BaMg2N2 in P-3m1 | DFT-PBEsol | highest zone-centre vibration of the computed cell: 476.3 cm⁻¹
TeSe2 in #5 | r²SCAN+rVV10 | volume: 28.9 Å³ per atom
MoNiSi2 in #8 | MACE-MPA-0 (machine-learned potential) | formation energy: -0.32 eV per atom
K4Na2AsSb in P-6m2 | DFT-HSE06 | lowest optical phonon at the zone centre (negative if imaginary): 47.83 cm⁻¹
Mg2Cd2SSe3 in #156 | PET-MAD-S 1.6+D3(BJ) (machine-learned potential) | lowest optical phonon at the zone centre (negative if imaginary): 35.06 cm⁻¹
MgAgBr3 in #148 | DFT-PBEsol | calculated smallest direct gap: 2.737 eV
CaSnTe2 in #166 | DFT-PBEsol | calculated band gap: 0.97 eV
CsK3Cu3Ag in #25 | HSEsol+SOC | density of states within about 0.4 eV of the Fermi level: 0.314 states/eV per atom | energy of mixing from Cs4Cu3Ag and K4Cu3Ag in the Pmm2 structure: 6.704 meV/atom
CaMn3O6 in #146 | r²SCAN50 | volume: 10.5 Å³ per atom [experiment: CaMn3O6 (P21/c): volume = 10.85 Å³/atom (diffraction)]
Sc4As3Se in #221 | DFT-PBEsol (remark: without LO-TO splitting) | highest zone-center phonon frequency: 258 cm⁻¹
zinc oxide | DFT-HSE06 | calculated band gap: 2.49 eV [experiment: band gap = 3.2 eV (bulk)]
RhPt2Al4 in #166 | DFT-HSE06 | volume: 15.0 Å³ per atom
MgZnO2 in #115, P = 10 GPa | DFT-r2SCAN | change in volume: -6.059 %
wurtzite cadmium sulphide, (0001)-plane biaxial strain: +4.5% | DFT-r2SCAN | volume: 26.6 Å³ per atom [experiment: unstrained CdS (P63mc): volume = 25.12 Å³/atom (diffraction)]
Ga7AlAs7P in #160 | DFT-r2SCAN | formation energy: -0.48 eV per atom
IrRhHgGa in #216 | DFT-r2SCAN | formation energy: -0.03 eV per atom
CdSnSe2 in #123, in the unit cell of CdPbSe2 | DFT-r2SCAN | lowest optical phonon at the zone centre (negative if imaginary): -40.56 cm⁻¹
sulfur in #20, (001)-plane biaxial strain: -0.75% | HSE06+D3 | lattice constant a: 5.382 Å | lattice constant b: 8.446 Å | lattice constant c: 4.865 Å | density: 1.926 g/cm³ | mean distance to the nearest neighbour: 2.004 Å | shortest distance from S to its first shell of neighbours: 2.004 Å [experiment: unstrained S (phase not stated): density = 2 g/cm³ (293 K, roll sulfur)]
RbSi in P-62m | AM05 | volume: 46.4 Å³ per atom [experiment: RbSi (P-43n): volume = 34.66 Å³/atom (293 K, diffraction)]
cesium iodate in #160 | DD-RSH-CAM | calculated smallest direct gap: 6.191 eV [experiment: band gap = 4.2 eV (powder)]
rock-salt barium telluride in #225 | DFT-r2SCAN | Poisson's ratio (Hill average): 0.255 | longitudinal speed of sound in a polycrystal: 3.309 km/s | transverse speed of sound in a polycrystal: 1.897 km/s | elastic Debye temperature: 177.7 K
dimolybdenum carbide in #164, in the unit cell of Ta2C | optB88-vdW | calculated band gap: 0.00 eV [experiment: unstrained MoC0.5 (alloy, β, hexagonal, P63/mmc): band gap = 0 eV (a metal, no gap)]
Ti6Ga2C in P4/mmm, -1% uniaxial strain along [001] | DFT-PBEsol | volume: 14.7 Å³ per atom
Y2CSe in P63/mmc | r²SCAN+D3(BJ)-ATM+SOC | volume: 20.1 Å³ per atom
ZrRu2Sb in #123 | MN15-L | density of states within about 0.2 eV of the Fermi level: 0.369 states/eV per atom | mean Fermi velocity: 4.498 10⁵ m/s
β-diplatinum silicide | DFT-r2SCAN | lowest optical phonon at the zone centre (negative if imaginary): -44.97 cm⁻¹
Ba3Au2Zn2As4 in #164 | BEEF-vdW | elastic constant C44: 25.04 GPa | Poisson's ratio (Hill average): 0.254 | longitudinal speed of sound in a polycrystal: 3.492 km/s | transverse speed of sound in a polycrystal: 2.004 km/s | elastic Debye temperature: 219.7 K
yttrium(III) selenide in #167 | PET-MAD-S 1.6 (machine-learned potential) | bulk modulus: 61 GPa
Ti2As in #139 | DFT-HSE06 | volume: 15.7 Å³ per atom
rhodium trifluoride in #167 | DFT-r2SCAN | static dielectric constant: 6.7
Be2TeSe in #65 | DFT (LDA) | volume: 19.9 Å³ per atom
ScGaN2 in #12 | PET-OMat-S (machine-learned potential) | formation energy: -0.96 eV per atom